Simulation summary

Formula; Space group; System; experiment; Theory; Remark; Result
MnMg2Cl6; -; substitutional oxygen impurity at the chlorine site (next to 1 Mg and 2 Mn) in a sheet, 1 in 18; -; HISS; -; "calculated widest gap near the Fermi level 3.747 eV; calculated gap between filled and empty levels 1.680 eV; net spin moment of the cell 14 μB; largest spin moment on one atom 4.635 μB"
Sn2PbCaO6; Amm2; substitutional scandium impurity at the calcium site, 25% Sc; -; DFT-PBEsol; -; "calculated widest gap near the Fermi level 1.681 eV; calculated gap between filled and empty levels 0.000 eV"
LiBr; F-43m; neutral Li vacancy, 54-atom cell; undoped LiBr (NaCl structure, Fm-3m): band gap = 7.95 eV; DFT-PBEsol; -; "calculated widest gap near the Fermi level 4.723 eV; calculated gap between filled and empty levels 0.000 eV"
O1-NiO2; P-3m1; substitutional germanium impurity at the nickel site, 1 in 9; -; DD-r2SCANH; -; "calculated widest gap near the Fermi level 1.967 eV; calculated gap between filled and empty levels 1.967 eV"
Ga8PAs5Sb2; Pmm2; substitutional bismuth impurity at the arsenic site (site 2 of 3), 1 in 10; -; MS2; -; "calculated widest gap near the Fermi level 0.307 eV; calculated gap between filled and empty levels 0.307 eV"
ramsdellite TiO2; Pnma; -; TiO2 (anatase, I41/amd): band gap = 3.2 eV; B3LYP; -; "calculated widest gap near the Fermi level 4.400 eV; calculated gap between filled and empty levels 4.400 eV"
TaCu3Se2Te2; Cmm2; substitutional silver impurity at the copper site (site 2 of 2), 1 in 12; -; DFT-HSE06; -; "calculated widest gap near the Fermi level 1.914 eV; calculated gap between filled and empty levels 1.914 eV"
Ag2SiTe3; Cm; -; -; DFT-r2SCAN; -; "calculated widest gap near the Fermi level 0.821 eV; calculated gap between filled and empty levels 0.821 eV"
ZnCd3S3Te; P1; -; -; GW (G0W0 from PBE); -; "calculated widest gap near the Fermi level 1.214 eV; calculated gap between filled and empty levels 1.214 eV"
Pt5Ti5Ge2Si3; Imm2; -; -; DFT-PBEsol; -; "calculated widest gap near the Fermi level 0.900 eV; calculated gap between filled and empty levels 0.900 eV"
Rb2Sb2SSe3; P1; -; -; MN12-SX; -; "calculated widest gap near the Fermi level 1.897 eV; calculated gap between filled and empty levels 1.897 eV"
Ga7P4AsSb2; Cm; -; -; DFT-r2SCAN; -; "calculated widest gap near the Fermi level 0.800 eV; calculated gap between filled and empty levels 0.800 eV"
Zn3Hg3S4Se2; Cm; -; -; DFT-r2SCAN; -; "calculated widest gap near the Fermi level 0.704 eV; calculated gap between filled and empty levels 0.704 eV"
Mg5Zn3O8; P3m1; Al substituting for Mg (site 1 of 5), 1 in 15; -; DFT-HSE06; -; "calculated widest gap near the Fermi level 2.978 eV; calculated gap between filled and empty levels 0.000 eV"
CaSrO2; P4/mmm; substitutional phosphorus impurity at the oxygen site (next to 2 Ca and 4 Sr), 1 in 16; -; DFT-HSE06; doubtful: the run may have ended in a false, metastable or unconverged electronic or spin state; "calculated widest gap near the Fermi level 2.606 eV; calculated gap between filled and empty levels 0.000 eV"
InSc2N3; Pmmm; -; -; SOGGA11; -; "calculated widest gap near the Fermi level 0.979 eV; calculated gap between filled and empty levels 0.979 eV"
AgNCO; P2_1/m; substitutional tin impurity at the nitrogen site, 1 in 8; -; HSE06+D3(BJ); -; "calculated widest gap near the Fermi level 1.235 eV; calculated gap between filled and empty levels 1.210 eV; net spin moment of the cell 1 μB; largest spin moment on one atom 0.266 μB"
rhombohedral AlBiO3; R3c; substitutional titanium impurity at the bismuth site, 1 in 8; -; DFT-HSE06; doubtful; calculated widest gap near the Fermi level 2.877 eV
AgAlS2; P3m1; Na substituting for Ag, 25% Na; undoped AgAlS2 (I-42d): band gap = 3.13 eV (single crystal, room-temperature gap); MN15; -; "calculated widest gap near the Fermi level 4.746 eV; calculated gap between filled and empty levels 4.746 eV"
LiNaSiH6; P312; neutral vacant hydrogen site, 72-atom cell; -; DFT-HSE06; -; "calculated widest gap near the Fermi level 2.349 eV; calculated gap between filled and empty levels 0.923 eV; net spin moment of the cell 1 μB; largest spin moment on one atom 0.047 μB"
HgZn3Te4; Pmn21; -; -; DSH; -; "calculated widest gap near the Fermi level 1.878 eV; calculated gap between filled and empty levels 1.878 eV"
HfGeO4; I41/a; As substituting for Ge, 25% As; -; HSE03; -; "calculated widest gap near the Fermi level 2.711 eV; calculated gap between filled and empty levels 1.422 eV; net spin moment of the cell 1 μB; largest spin moment on one atom 0.188 μB"
PdSe6Cl2; P2_1/c; neutral antisite chlorine on the palladium sublattice, 36-atom cell; -; r2SCAN+rVV10; -; "calculated widest gap near the Fermi level 0.810 eV; calculated gap between filled and empty levels 0.080 eV"
PtSnS3Se; C2/m; neutral antisite sulfur on the selenium sublattice, 48-atom cell; -; DSH; -; "calculated widest gap near the Fermi level 1.825 eV; calculated gap between filled and empty levels 1.825 eV"
AgBa8As5; I-4; -; -; MS1; -; "calculated widest gap near the Fermi level 1.187 eV; calculated gap between filled and empty levels 1.187 eV"
delafossite InAgO2; -; substitutional chromium impurity at the silver site, 25% Cr; undoped InAgO2 (R-3m): band gap = 2.0 eV; SOGGA; doubtful: the moment doesn't fit the electron count, so bands are partly filled on this k-mesh; "calculated widest gap near the Fermi level 0.207 eV; calculated gap between filled and empty levels 0.000 eV"
Sn3GeSi2; I-4m2; neutral antisite tin on the germanium sublattice, 30-atom cell; -; DFT-HSE06; -; "calculated widest gap near the Fermi level 0.861 eV; calculated gap between filled and empty levels 0.861 eV"
double perovskite HfLa2MgO6; -; substitutional nitrogen impurity at the oxygen site (site 3 of 3), 8.33% N; -; HSEsol; -; "calculated widest gap near the Fermi level 2.926 eV; calculated gap between filled and empty levels 1.970 eV; net spin moment of the cell 1 μB; largest spin moment on one atom 0.542 μB"
Ge; P4_32_12; substitutional beryllium (site 2 of 2), 1 in 24; -; DFT-HSE06; -; "calculated widest gap near the Fermi level 0.494 eV; calculated gap between filled and empty levels 0.000 eV"
2H delafossite AlCuO2; -; substitutional rhodium impurity at the copper site, 12.5% Rh; -; DFT-PBEsol; -; "calculated widest gap near the Fermi level 1.065 eV; calculated gap between filled and empty levels 0.000 eV"
AlY3O6; R-3; neutral lithium interstitial defect, 40-atom cell; -; BLYP; -; "calculated widest gap near the Fermi level 4.736 eV; calculated gap between filled and empty levels 0.000 eV"
delafossite AlAgO2; R-3m; substitutional molybdenum impurity at the aluminum site, 1 in 7; undoped AlAgO2 (3-layer polytype, R-3m): band gap = 3.2 eV (powder, diffuse reflectance); DD-r2SCANH; -; "calculated widest gap near the Fermi level 1.796 eV; calculated gap between filled and empty levels 1.796 eV; net spin moment of the cell 3 μB; largest spin moment on one atom 2.502 μB"